DFT-r2SCAN gives Br₆Cs₂PbZn (P4/mmm) a density of 4.663 g/cm³, a mean distance to the nearest neighbour of 2.931 Å, a lattice constant a of 5.768 Å, a lattice constant c of 10.89 Å and a mean distance from the Zn site to its 6 nearest neighbours of 2.734 Å. DFT (LDA) gives PbAl2SnO6 (P4/mmm) (on the lattice of PbTi2SnO6) a mean distance to the nearest neighbour of 2.070 Å and a mean distance from the Al site to its 6 nearest neighbours of 1.944 Å. DFT-PBEsol gives GeHfO₄ (Cmmm) ((010) biaxial strain, ε∥ = -2.4%, ε⊥ = 0) (remark: without LO-TO splitting) a top optical phonon of 867 cm⁻¹. PBE+U gives O₆Sr₂TaTi (P4/mmm) a density of states within about 0.2 eV of the Fermi level of 0.218 states/eV per atom. PW91 predicts that As₂In₆P₃Sb (P3m1) (-1% (0001) biaxial strain) has an energy relative to the unstrained cell of 1.952 meV/atom and a mean in-plane stress, positive in tension of -1.128 GPa. EAM (force field) predicts that Au2Pb (Fd-3m) (-1.6% biaxial strain in the (001) plane) has a lowest optical phonon at the zone centre (negative if imaginary) of 44.40 cm⁻¹. DFT-r2SCAN gives ordered BaZr₀.₅Hf₀.₅O₃ (Fm-3m) a density of 7.255 g/cm³, a mean distance to the nearest neighbour of 2.258 Å, a lattice constant a of 8.370 Å and a mean distance from the Ba site to its 12 nearest neighbours of 2.959 Å. DFT-HSE06 predicts that AsGa₂N (P-4m2) has a calculated band gap of 0.34 eV. PBE+D3(BJ) gives ordered W₀.₅Mo₀.₅S₂ (P-6m2) (under uniaxial strain of +2.4% in the [0001] direction) a mean transverse strain of -0.070 %. DFT-r2SCAN predicts that SnSi5 (P3m1) (+1.2% shear strain between [0001] and [11-20]) has a lowest optical phonon at the zone centre (negative if imaginary) of 72.00 cm⁻¹. rVV10 gives BiScO3 (P3m1) (on the lattice of LuScO3) a calculated smallest direct gap of 1.601 eV. SevenNet-l3i5+D3(BJ) (machine-learned potential) gives K4SbTaO6 (P3) (-4.5% uniaxial strain along [0001], other dimensions held) (remark: without LO-TO splitting) a top optical phonon of 786 cm⁻¹. PET-OMat-S (machine-learned potential) predicts that Co₂CuNi (I4/mmm) has a shear modulus (Hill average) of 71.90 GPa, a Young's modulus (Hill average) of 190.7 GPa, an elastic constant C11 of 233.8 GPa, an elastic constant C12 of 181.9 GPa, an elastic constant C13 of 143.0 GPa and an elastic constant C33 of 244.3 GPa. Experiment gives unstrained GeHfRh (P-62m) a = 6.591, c = 3.882 Å (X-ray powder diffraction). DFT-r2SCAN gives GeHfRh (P-62m) (under uniaxial strain of -2% in the [0001] direction) a lattice constant a of 6.623 Å, a lattice constant c of 3.835 Å, a density of 12.11 g/cm³, a mean distance to the nearest neighbour of 2.606 Å, a shortest distance from Hf to its first shell of neighbours of 2.755 Å and a longest distance from Hf to its first shell of neighbours of 3.427 Å. SevenNet-0 (machine-learned potential) predicts that cubic perovskite CaNbO₃ (Pm-3m) has a volume of 13.3 Å³ per atom. rev-vdW-DF2 gives MoTa₂W₂ (Fmm2) (ε = -2.4% along [001], all other strain components zero) a density of states within about 0.2 eV of the Fermi level of 0.538 states/eV per atom, an energy relative to the unstrained cell of 12.28 meV/atom and a uniaxial stress, positive in tension of -10.20 GPa. Experimentally, unstrained Cu (Fm-3m) has a volume of 11.81 Å³/atom (diffraction). PET-OMat-S (machine-learned potential) gives 4H-Cu (under uniaxial strain of +0.5% in the [11-20] direction) a volume of 11.8 Å³ per atom. DFT-PBEsol predicts that ordered Ga₀.₆Al₀.₄As₀.₂Sb₀.₈ (Imm2) has a volume of 27.7 Å³ per atom. DFT (LDA) predicts that a sheet of Bi2S3 (-2% biaxial strain in its plane) has a hole mass (harmonic mean over directions) of 0.415 m_e, an energy relative to the unstrained cell of 7.601 meV/atom and a mean in-plane stress, positive in tension of -2.118 N/m. DFT-PBE predicts that In4HfZrSi2O14 (Cm) (on the lattice of Y4HfZrSi2O14) has a calculated band gap of 2.09 eV. PET-OMAD-S+D3(BJ) (machine-learned potential) predicts that GeSi3O8 (Cmmm) (-1.6% biaxial strain in the (001) plane) has a volume of 7.9 Å³ per atom. GW (G0W0 from PBEsol) predicts that BGaP₂ (P3m1) (+2% (0001) biaxial strain) has a calculated band gap of 1.17 eV. optB88-vdW predicts that CdMnSe2 (C2/m) has a net moment of 0.00 μB per atom. DFT-PBE predicts that AuCuPd (P2/m) (+3.6% shear strain between [100] and [010]) has a density of states at the Fermi level of 0.319 states/eV per atom. DFT-PBE predicts that Mo4MnSi3 (I4/mcm) has a volume of 13.9 Å³ per atom. TPSS predicts that fcc Nb (remark: doubtful: the cell is unstable against strain in DFT) has an elastic constant C11 of -20.72 GPa, an elastic constant C12 of 268.4 GPa and an elastic constant C44 of -49.46 GPa. LDA (VWN) predicts that Ga₂Ge₂Se₅ (P-3m1) has a density of states within about 0.2 eV of the Fermi level of 0.195 states/eV per atom. DFT-PBEsol predicts that Zr3C2 (P63/mmc) (on the lattice of Ta3C2) has a calculated band gap of 0.00 eV. DFT-PBE gives CoIrRuSi₆ (P3m1) a volume of 14.5 Å³ per atom. SevenNet-0 (machine-learned potential) gives Cd₃S₅SeZn₃ (Pmm2) an energy of formation of -0.48 eV per atom. DFT (LDA) predicts that MgZnCl4 (P2/m) has a calculated band gap of 4.05 eV. PET-OMAD-S (machine-learned potential) predicts that Ru2Ag2AlAs (P4mm) (remark: without LO-TO splitting) has a top optical phonon of 338 cm⁻¹.